First-principles data

Zr₅In₇Ga₅Sn₃ (Cccm), Hᵢ by r2SCAN → binding energy of one added H atom -0.86 eV, volume that one added H atom takes up 3.8 Å³, change of the cell's net moment with one H atom added 0.00 μB
SmTaO4 (C2/c) by r2SCAN → density 8.49 g/cm³, energy above competing phases 5 meV/atom [experiment: density 8.55 g/cm³ (X-ray diffraction)]
CuCrO4 (Pnma), (021) surface by r²SCAN+rVV10 → semilocal electron affinity 6.46 eV, semilocal ionisation energy 7.38 eV
Co3Ru (P-6m2) by r2SCAN → bulk modulus 241 GPa
ErTi₃₁C₃₁H (C2/m) by r2SCAN → density 5.10 g/cm³, energy above competing phases 28 meV/atom, states at Fermi level 0.17 per eV per atom
Cd₄(BH₄)I₇(112̄1) (P3m1) by r²SCAN+rVV10 (remark: perhaps lowered by a distortion) → surface energy 0.23 J/m2
Na3AlO3 (C2/m), (001) surface by r2SCAN (remark: perhaps lowered by a distortion) → surface energy 0.70 J/m2
hexagonal BN by HSE06+D3 → theoretical least direct gap 6.07 eV, density 2.33 g/cm³ [experiment: density 2.25 g/cm³ (graphite-like, crystal specific gravity); BN (hexagonal (h-BN), P63/mmc): smallest direct gap 6.4 eV (film, 300 K, photocurrent spectroscopy)]
Li₂Al₂VO₅ (C2/m) by r²SCAN+U → shear modulus 113 GPa, Young's modulus 276 GPa
GaTi₂VO₈ (Cmce) by an optimally tuned hybrid (PBE-based) → tuned share of exact exchange at short range 23.9 %, spread of the Wannier function that it's tuned on 1.02 Å²
LuY₁₂Mg₄₅ (R3m) by r2SCAN → shear modulus 23 GPa, Young's modulus 59 GPa
Tl₂Nb₄O₁₁ (C2), species: H2O by r²SCAN+rVV10 → energy given off on taking up H2O 0.71 eV per molecule, mass that the first step takes up as H2O 0.00 %
La15TcO16Se4S8 (Pm) by r2SCAN → formation energy -2.97 eV/atom
LiScTe2 (R-3m) by G0W0 with spin-orbit coupling → theoretical band gap 1.38 eV
YHf₂B₆ (P6/mmm) by r2SCAN → volume 10.6 Å³/atom
Sm₄Re₃Al₅(310) (C222₁) by PBEsol → work function 3.68 eV
WFeSi (Ama2) by r2SCAN → density 12.11 g/cm³, energy above competing phases -61 meV/atom, cohesive energy 6.03 eV/atom, states at Fermi level 0.48 per eV per atom
Y2BiO2 (Amm2), (013) surface by r2SCAN → surface energy 0.75 J/m2
Ba3GaSe5 (P-1), (010) surface, slab: large by the study of adsorption in HSE06 (starting from r²SCAN+rVV10's structures) → adsorption energy of H by HSE06 0.81 eV
YZrRe3Os (R3m), (01-12) surface by r2SCAN → surface energy 2.64 J/m2
Th₃Zr₃CN₅ (Cm) by r2SCAN (remark: 98% if the elements aren't told apart) → share of the equilibrium shape on its main form of face 65 %
Li₄Fe₃CrO₈ (P4̄m2) by r²SCAN+U → theoretical band gap 2.38 eV
Tl3CdBr2Cl3 (C2/m) by r²SCAN+rVV10 → formation energy -1.15 eV/atom
SrLaAlTiO₆(011̄5) (R3) by r2SCAN → surface energy 1.32 J/m2
K2NiF4-type Ca₂SiO₄ (I4/mmm) by PBE0 → theoretical least direct gap 7.71 eV, density 3.87 g/cm³, energy above competing phases 180 meV/atom [experiment: Ca2SiO4 (form I, monoclinic, P21/c): density 3.27 g/cm³]
MgAlAsTe (Pna2₁) by HSE06 → formation energy -0.71 eV/atom
LiTi₃S₆ (P3̄m1) by r²SCAN+rVV10 → volume 17.8 Å³/atom
Zr₂WC₃(131) (C2/m) by r2SCAN → work function 3.29 eV
NiFeZr₄Ru₃Te₄ (P4̄3m) by r²SCAN+rVV10 → volume 18.7 Å³/atom
wolframite-type ScNbO₄(010) (P2/c) by r2SCAN → adsorption energy of whole H2 in r2SCAN -0.14 eV
Sr₂CdF₆(103) (I4/mmm) by r²SCAN+rVV10 → ionization potential 8.01 eV
Na₂HgS₂ (Cmce) by r2SCAN → magnetic moment 0.00 μB/atom